First-principles data

According to r2SCAN, Ti2SiCrC4 (P3m1, trigonal) has a volume per atom of 12 Å³/atom. At the r²SCAN+D3(BJ) level, C16H6Cl2N4 (P21/c) (at 4 GPa) shows a volume per atom of 9 Å³/atom. Measurements on C16H6Cl2N4 (P21/c) at ambient pressure find a volume of 11.69 Å³/atom (296 K, diffraction). At the r2SCAN level, Hf2Zr2C2SeS (P-6m2) (P-6m2 order with 32% unlike pairs) shows a volume per atom of 16 Å³/atom. According to HISS, Au5Zn3 (P4/mmm) (at 5 GPa) has a volume per atom of 16 Å³/atom.